Computed values

[HSE06@PBE] Al2AsSb (R3m): theoretical band gap = 0.95 eV
[MEAM (force field)] Fe₆CoNi₅ (P4/mmm, tetragonal): volume = 11.5 Å³/atom
[MACE-MPA-0+D3(BJ) (machine-learned potential)] ordered InTe₀.₅Se₀.₅ (Cm, monoclinic), -0.8% uniaxial deformation along [100]: volume = 32.5 Å³/atom
[PBEsol] MgHf₂Nb (Pmm2, orthorhombic), with the lattice vectors of MgHf₂Zr: density of states within about 0.4 eV of the Fermi level = 1.095 states/eV per atom
[GW (G0W0@PBE)] CO₂ (Fd3̄m, cubic): theoretical band gap = 6.45 eV
[PBEsol] wurtzite CdSe: volume = 28.3 Å³/atom; vs experimental value: volume = 28.05 Å³/atom (diffraction)
[r2SCAN] CsNbWO6 (Imma), +4.5% biaxial strain in the (100) plane, other dimensions held: theoretical smallest direct gap = 3.133 eV
[PBE0@PBE] ordered In₀.₅Ga₀.₅S₀.₅Se₀.₅, sheet (remark: doubtful): ionization energy = 6.82 eV
[LDA] Sb2Al3As5 (R3m): density of states within about 0.2 eV of the Fermi level = 0.273 states/eV per atom
[PBEsol] Co5Cu (P-62m): lattice constant a = 4.264 Å, lattice constant c = 4.000 Å, density = 9.443 g/cm³, mean distance to the nearest neighbour = 2.452 Å, shortest distance from Cu to its first shell of neighbours = 2.461 Å, longest distance from Cu to its first shell of neighbours = 2.462 Å
[revPBE] SrNbO3 (Cmcm), at 5 GPa (remark: doubtful: it includes the strain energy of another functional's geometry): enthalpy relative to the Pm-3m structure = 129.0 meV/atom
[PBE0@PBE] Zn₂Cd₄SeTe₅ (Pmm2, orthorhombic), (010)-plane biaxial strain: +1.6%: theoretical band gap = 1.94 eV
[PBE+D3(BJ)] ZrSnS₂Se₂ (P3̄m1, trigonal), with the lattice vectors of ZrTiS₂Se₂: density of states within about 0.2 eV of the Fermi level = 0.123 states/eV per atom
[r2SCAN+rVV10] ordered AlP₀.₅Sb₀.₅ (R3m, rhombohedral), (0001)-plane biaxial strain: -1%: energy relative to the unstrained cell = 2.422 meV/atom, mean in-plane stress, positive in tension = -1.574 GPa
[MACE-MPA-0 (machine-learned potential)] Fe2NF (R-3m): bulk modulus = 134 GPa
[PBEsol] Sn₅Ga₃ (R3̄m, rhombohedral): volume = 23.7 Å³/atom
[PBEsol] NbWCN (Pmm2, orthorhombic), shear strain of +2.25% between the [010] and [001] directions: density of states within about 0.2 eV of the Fermi level = 0.118 states/eV per atom
[PBEsol] ScInO₃ (R3̄, rhombohedral), (0001)-plane biaxial strain: -1%: energy relative to the unstrained cell = 2.962 meV/atom, mean in-plane stress, positive in tension = -3.419 GPa
[GLLB-SC] Pb₃ZrTi₂O₉ (Pmm2, orthorhombic), +2% (001) biaxial strain, out-of-plane dimension fixed (remark: doubtful): mean electron mass = 1.68 m_e
[LDA] In₂AlP₂As (Cm, monoclinic): mean electron mass = 0.08 m_e
[r2SCAN] MoFeCo₂P₂ (P6̄2m, hexagonal), +3% uniaxial deformation along [0001]: net moment = 0.56 μB/atom
[PBE+D3] SrAl₂Si₂ (P3̄m1, trigonal), under an applied pressure of 6 GPa: theoretical band gap = 0.00 eV
[PET-OMat-S (machine-learned potential)] TiNbO4 (P-4m2), at 5 GPa: volume = 10.3 Å³/atom
[PET-OMAD-S (machine-learned potential)] AlGa3Sb4 (P-43m): volume = 28.7 Å³/atom